Calculated properties

MoO₄H₂ in No. 42; r2SCAN+D4; computed band gap: 2.55 eV
β-sodium gallate; HSE; computed band gap: 4.65 eV
RuLi₃O₃ in No. 1; r²SCAN; computed band gap: 0.61 eV
BiBaNa in No. 189; HSE06 with spin-orbit coupling; computed band gap: 0.45 eV
SnAuLa in No. 186; r²SCAN; computed band gap: 0.00 eV
cadmium carbonate in No. 62; HSE; computed band gap: 4.74 eV
AlIr₅Zr₂B₂ in No. 127; r²SCAN; computed band gap: 0.00 eV
gallium orthophosphate in No. 63; GGA-PBE; computed band gap: 3.01 eV [measured: GaPO4 (P3121): band gap = 7.1 eV]